Calculations on La3ScBr3 (Pm-3m) with PET-OMat-S (machine-learned potential) yield a mean atomic volume of 34.4 Å^3/atom.
Experiment gives TiC (Fm-3m) a volume of 10.13 Å³/atom (diffraction). Calculations on TiC (titanium carbide) (P63mc, hexagonal) with DFT (r2SCAN) yield a mean atomic volume of 11.9 Å^3/atom.
With DFT-PBE, we obtain for the tungsten titanium oxide WTiO4 (Pnc2, orthorhombic) (-1.6% [100] uniaxial strain) a mean atomic volume of 10.9 Å^3/atom.
Calculations on the tantalum vanadium tungsten nitride Ta3VW2N6 (Pmm2, orthorhombic) (biaxially strained by +3% in the (001) plane) with DFT-PBEsol yield a mean atomic volume of 10.6 Å^3/atom.
Calculations on the Ta-W-Ru compound TaWRu (Amm2, orthorhombic) with MACE-MPA-0 (machine-learned potential) yield a mean atomic volume of 16.0 Å^3/atom.
Calculations on ordered Cd0.2Mg0.8Se (I-4m2, tetragonal) with DFT-PBEsol yield a mean atomic volume of 26.6 Å^3/atom.
Calculations on the tantalum carbide Ta3C2 (R3m, rhombohedral) with SCAN yield a mean atomic volume of 12.6 Å^3/atom.
In experiments on HfSi (Pnma) at ambient pressure, the volume is 16.97 Å³/atom (diffraction). Calculations on HfSi (P63/mmc) (at 6 GPa) with DFT (LDA) yield a mean atomic volume of 18.3 Å^3/atom.
Calculations on the Ba-Cd-La compound BaCd4La (F-43m, cubic) (+0.75% [001] uniaxial strain) with DFT-PBEsol yield a mean atomic volume of 26.8 Å^3/atom.
Measurements on unstrained Sr2MgMoO6 (P-1) find a volume of 12.27 Å³/atom (diffraction). Calculations on double perovskite strontium magnesium molybdate (I4/m, tetragonal) (-1.2% [100] uniaxial strain) with DFT-PBEsol yield a mean atomic volume of 12.1 Å^3/atom.
Experimentally, Os (P63/mmc) has a volume of 13.98 Å³/atom (diffraction). Calculations on hexagonal close-packed osmium with DFT (LDA) yield a mean atomic volume of 13.7 Å^3/atom.
With DFT-PBEsol, we obtain for ordered NiGe0.25Si0.75 (Pm, monoclinic) (+2% [010] uniaxial strain) a mean atomic volume of 12.2 Å^3/atom.
Calculations on CsSnI2Br perovskite (P4/mmm, tetragonal) (+1% [100] uniaxial strain) with PET-OMat-S (machine-learned potential) yield a mean atomic volume of 47.3 Å^3/atom.
Calculations on the Au-Ag-In compound Au3AgIn (P3m1, trigonal) with DFT (LDA) yield a mean atomic volume of 19.3 Å^3/atom.
Experimentally, unstrained Ga (Cmcm) has a volume of 18.63 Å³/atom (220 K, diffraction). With PET-OMat-S (machine-learned potential), we obtain for Ga (gallium) (I-43d, cubic) (+1.6% [111] uniaxial strain) a mean atomic volume of 19.0 Å^3/atom.
Calculations on the copper indium gallium selenide Cu2InGaSe4 (I-42m, tetragonal) with AM05 yield a mean atomic volume of 23.6 Å^3/atom.
Calculations on MoCoNiSi6 (I4mm) with PET-OMAD-S (machine-learned potential) yield a mean atomic volume of 13.6 Å^3/atom.
Calculations on antiperovskite ZnCNi3 with DFT-PBE yield a mean atomic volume of 10.7 Å^3/atom.
With GFN1-xTB (tight binding), we obtain for Ge4Si3C3 (R3m, rhombohedral) (at 3 gigapascals) a mean atomic volume of 16.5 Å^3/atom.
In experiments on YSi2 (P6/mmm), the volume is 17.71 Å³/atom (diffraction). With PET-MAD-S 1.6 (machine-learned potential), we obtain for YSi2 (P6/mmm) a mean atomic volume of 19.2 Å^3/atom.
Experimentally, unstrained SiO2 (P3121) has a volume of 12.58 Å³/atom (diffraction). Calculations on SiO2 (silica) (I-4, tetragonal) (biaxially strained by -0.75% in the (110) plane) with PET-OMAD-S (machine-learned potential) yield a mean atomic volume of 16.0 Å^3/atom.
With rev-vdW-DF2, we obtain for GaAlNAs (P3m1, trigonal) (+3% [1-100] uniaxial strain) a mean atomic volume of 17.3 Å^3/atom.
With DFT-PBEsol, we obtain for the Mo-Al compound Mo6Al7 (R-3m, rhombohedral) (-0.8% [11-20] uniaxial strain) a mean atomic volume of 14.6 Å^3/atom.
With DFT-PBE, we obtain for EuSnN2 (P3m1) (+1.6% biaxial strain in the (0001) plane) a mean atomic volume of 18.6 Å^3/atom.